At the the relaxation of a second structure type (r²SCAN+rVV10) level, chalcopyrite AgGaTe2 shows a DFT band gap in the α-NaFeO2-type structure of 0.00 eV.

At the r²SCAN+DMFT at 600 K with a fixed double counting, paramagnetic level, tetragonal Fe2B (space group I4/mcm) shows a paramagnetic DMFT band gap of 0.0 eV. In experiments on Fe2B (I4/mcm), the band gap is 0 eV (a metal, no gap).

At the the RPA on formation and cohesion (on r²SCAN's orbitals) level, monoclinic B3LaO10Sr4 (space group Cm) shows a random-phase-approximation (RPA) formation energy of -3.19 eV per atom.

At the r²SCAN level, the (2-1-13) surface of V8Co (space group R-3) shows a surface energy of 2.62 J/m².

At the r²SCAN+DMFT at 600 K with a fixed double counting, paramagnetic level, cubic As12Co4Sr (space group Im-3) (double counting: fixed, kelvin: 600) shows a paramagnetic DMFT band gap of 0.0 eV and an effective mass enhancement from dynamical mean-field theory of 1.23.

At the r²SCAN+U level, NiO(OH) (space group Cm) shows a density ρ of 4.64 g/cm3 and a formation energy with respect to competing phases of 41 meV per atom. Experiment gives NiO(OH) (β) a density of 4.62 g/cm³ (powder, X-ray diffraction).

At the r²SCAN level, CaNi4O8 (space group R-3m) shows a maximum atomic magnetic moment μ_max of 1.66 μB, a saturation magnetic polarisation Js of 0.00 T and an energy of the lowest non-ferromagnetic order relative to the ferromagnetic state of -5 meV per magnetic atom.

According to r²SCAN+U+rVV10, monoclinic Ni2O9V4 (space group Cc) has a modulus of elasticity in shear of 90 GPa and a tensile modulus of 237 GPa.

At the HSE06 level, tetragonal BF5Li2 (space group I4_1/amd) shows a computed band gap of 10.16 eV.

According to r²SCAN+rVV10, orthorhombic EuHg2Pd (space group Cmcm) has a cell volume per atom of 22.5 Å³/atom.

According to diffusion Monte Carlo on cohesion (with LDA's fixed nodes, against r²SCAN), orthorhombic AlSb3Sr3 (space group Cmce) has a diffusion Monte Carlo correction to the cohesive energy of -0.09 eV per atom.

According to r²SCAN, the (103) surface of tetragonal IrLuPtSi2 (space group P4/nmm) has a surface energy of 1.71 J/m².

At the LDA level, CeN (space group Fm-3m) shows a bulk modulus B of 178 GPa. When it is measured, the bulk modulus is 156 GPa (with its pressure derivative fixed at 4, at room temperature, by x-ray diffraction under pressure, on a powder).

At the r²SCAN level, tetragonal Al3TaZr4 (space group I4/mcm) shows a magnetic moment per atom of 0.00 μB per atom.

According to r²SCAN, LiAgAl2Se4 (space group I-4) has a cell volume per atom of 23.9 Å³/atom.

According to r²SCANh, Ba4Sn3O10 (space group Cmce) has a cell volume per atom of 16.2 Å³/atom.